Calculated properties

With PBEsol, we obtain for CsCl-type RhY a density of 8.229 g/cm³, a mean distance to the nearest neighbour of 2.929 Å, a lattice constant a of 3.383 Å and a mean distance from the Y site to its 8 nearest neighbours of 2.929 Å. Experimentally, it has a = 3.41 Å (CsCl type, 298 K).

With PBEsol, we obtain for zinc blende aluminium phosphide (F-43m) (under biaxial strain of -1% in the (001) plane) a density of 2.374 g/cm³, a mean distance to the nearest neighbour of 2.361 Å, a shortest distance from P to its first shell of neighbours of 2.361 Å, a longest distance from P to its first shell of neighbours of 2.361 Å and a strain normal to the (001) plane of 1.024 %. Experiment gives unstrained AlP (sphalerite, F-43m) a density of 2.36 g/cm³ (X-ray density).

Calculations on AlPb₃ (Pm-3m) with PBEsol yield a density of 9.763 g/cm³, a mean distance to the nearest neighbour of 3.391 Å, a lattice constant a of 4.796 Å, a mean distance from Pb to its 12 nearest neighbours of 3.391 Å and a mean distance from Al to its 12 nearest neighbours of 3.391 Å.

Calculations on zinc-blende ZnS (F-43m) (-1.5% biaxial strain in the (001) plane) with PBEsol yield a density of 4.258 g/cm³, a mean distance to the nearest neighbour of 2.311 Å, a shortest distance from S to its first shell of neighbours of 2.311 Å, a longest distance from S to its first shell of neighbours of 2.311 Å and a strain normal to the (001) plane of 1.803 %. In experiments on unstrained ZnS (blende, F-43m), the density is 4.04 g/cm³ (granular).

With PBEsol, we obtain for wurtzite aluminum arsenide (P6₃mc) a density of 3.691 g/cm³, a mean distance to the nearest neighbour of 2.458 Å, a lattice constant a of 4.009 Å, a lattice constant c of 6.589 Å and a mean distance from the As site to its 4 nearest neighbours of 2.460 Å. When AlAs (zincblende, F-43m) is measured, the density is 3.76 g/cm³ (calculated from lattice parameter).

Calculations on rock salt hafnium mononitride (Fm-3m) (under biaxial strain of +3% in the (001) plane) with PBEsol yield a density of 13.35 g/cm³, a mean distance to the nearest neighbour of 2.227 Å, a shortest distance from N to its first shell of neighbours of 2.227 Å, a longest distance from N to its first shell of neighbours of 2.318 Å and a strain normal to the (001) plane of -1.040 %. When unstrained HfN (cubic, Fm-3m) is measured, the density is 13.8 g/cm³ (298 K).

With PBEsol, we obtain for ZnTe (F-43m) (-1.2% biaxial strain in the (001) plane) a density of 5.807 g/cm³, a mean distance to the nearest neighbour of 2.617 Å, a shortest distance from Te to its first shell of neighbours of 2.617 Å, a longest distance from Te to its first shell of neighbours of 2.617 Å and a strain normal to the (001) plane of 1.391 %. Experiment gives unstrained ZnTe (cubic, F-43m) a density of 5.636 g/cm³ (single crystal, 298 K).

Calculations on WP (I41md) with PBEsol yield a density of 12.47 g/cm³, a mean distance to the nearest neighbour of 2.448 Å, a lattice constant a of 3.211 Å, a lattice constant c of 11.10 Å and a mean distance from the W site to its 6 nearest neighbours of 2.451 Å. Measurements on WP (MnP type, Pnma) find a density of 12.06 g/cm³ (direct density measurement).

With PBEsol, we obtain for WTaNb₂C₄ (P4/mmm) a density of 11.53 g/cm³, a mean distance to the nearest neighbour of 2.209 Å, a lattice constant a of 4.419 Å, a lattice constant c of 4.418 Å and a mean distance from the W site to its 6 nearest neighbours of 2.209 Å.

With PBEsol, we obtain for NbMo (Pm-3m) a density of 9.625 g/cm³, a mean distance to the nearest neighbour of 2.766 Å, a lattice constant a of 3.194 Å and a mean distance from the Nb site to its 8 nearest neighbours of 2.766 Å.

Calculations on Al3NSb2 (I-4m2) with PBEsol yield a density of 4.500 g/cm³, a mean distance to the nearest neighbour of 2.325 Å, a lattice constant a of 3.940 Å, a lattice constant c of 16.09 Å and a mean distance from the N site to its 4 nearest neighbours of 2.070 Å.

With PBEsol, we obtain for cubic Laves phase HfZn₂ (under biaxial strain of +1.6% in the (001) plane) a density of 10.65 g/cm³, a mean distance to the nearest neighbour of 2.700 Å, a shortest distance from Zn to its first shell of neighbours of 2.562 Å, a longest distance from Zn to its first shell of neighbours of 2.598 Å and a strain normal to the (001) plane of -1.229 %.

Calculations on B2 YMg (Pm-3m) with PBEsol yield a density of 3.545 g/cm³, a mean distance to the nearest neighbour of 3.254 Å, a lattice constant a of 3.757 Å and a mean distance from the Mg site to its 8 nearest neighbours of 3.254 Å. In experiments on it, a = 3.81 Å (diffraction).

With PBEsol, we obtain for beta-lithium aluminide (uniaxially strained by +1% along [110]) a density of 1.777 g/cm³, a mean distance to the nearest neighbour of 2.734 Å, a shortest distance from Al to its first shell of neighbours of 2.735 Å, a longest distance from Al to its first shell of neighbours of 2.747 Å and a mean transverse strain of -0.252 %. Experimentally, unstrained LiAl (δ, cubic, Fd-3m) has a density of 1.725 g/cm³.

With PBEsol, we obtain for D019 Ti₃Sn a density of 6.275 g/cm³, a mean distance to the nearest neighbour of 2.880 Å, a lattice constant a of 5.841 Å, a lattice constant c of 4.699 Å and a mean distance from the Ti site to its 12 nearest neighbours of 2.904 Å. Measurements on Ti3Sn (P63/mmc) find a density of 6 g/cm³ and a = 5.921, c = 4.762 Å (D0_19).

Calculations on rock-salt PbTe (Fm-3m) with PBEsol yield a density of 8.319 g/cm³, a mean distance to the nearest neighbour of 3.221 Å, a lattice constant a of 6.442 Å and a mean distance from the Pb site to its 6 nearest neighbours of 3.221 Å. In the lab, PbTe (Fm-3m) shows a density of 8.2379 g/cm³ (single crystal, 303.2 K) and a = 6.452 Å (cubic, 298 K).

Calculations on B2 SbIn with PBEsol yield a density of 7.576 g/cm³, a mean distance to the nearest neighbour of 3.229 Å, a lattice constant a of 3.729 Å and a mean distance from the Sb site to its 8 nearest neighbours of 3.229 Å. As measured, SbIn (cubic, F-43m) has a density of 5.78 g/cm³.

With PBEsol, we obtain for lutetium arsenate (LuAsO₄) (I4₁/amd) a density of 6.859 g/cm³, a mean distance to the nearest neighbour of 1.798 Å, a lattice constant a of 6.975 Å, a lattice constant c of 6.249 Å and a mean distance from the As site to its 4 nearest neighbours of 1.708 Å. In the lab, it shows a = 6.949, c = 6.227 Å (zircon).

Calculations on antifluorite potassium selenide with PBEsol yield a density of 2.360 g/cm³, a mean distance to the nearest neighbour of 3.299 Å, a lattice constant a of 7.619 Å and a mean distance from the K site to its 4 nearest neighbours of 3.299 Å. Experimentally, it has a density of 2.251 g/cm³ (C1 type) and a = 7.676 Å (antifluorite).

With PBEsol, we obtain for BInN₂ (I-42d) a density of 6.673 g/cm³, a mean distance to the nearest neighbour of 1.748 Å, a lattice constant a of 4.493 Å, a lattice constant c of 7.575 Å and a mean distance from the B site to its 4 nearest neighbours of 1.609 Å.

With PBEsol, we obtain for SnHgS2 (P-4m2) a density of 5.467 g/cm³, a mean distance to the nearest neighbour of 2.617 Å, a lattice constant a of 4.305 Å, a lattice constant c of 6.283 Å and a mean distance from the Sn site to its 4 nearest neighbours of 2.771 Å.

With PBEsol, we obtain for NiCuAl₂ (R3m) a density of 5.593 g/cm³, a mean distance to the nearest neighbour of 2.467 Å, a lattice constant a of 2.728 Å, a lattice constant c of 24.35 Å and a mean distance from the Ni site to its 12 nearest neighbours of 2.592 Å.

With PBEsol, we obtain for RuNiAl2 (P4/mmm) a density of 7.080 g/cm³, a mean distance to the nearest neighbour of 2.534 Å, a lattice constant a of 2.973 Å, a lattice constant c of 5.670 Å and a mean distance from the Al site to its 14 nearest neighbours of 2.704 Å.

Calculations on TiWAl2 (P4/mmm) with PBEsol yield a density of 7.709 g/cm³, a mean distance to the nearest neighbour of 2.732 Å, a lattice constant a of 2.732 Å, a lattice constant c of 8.245 Å and a mean distance from the W site to its 12 nearest neighbours of 2.788 Å.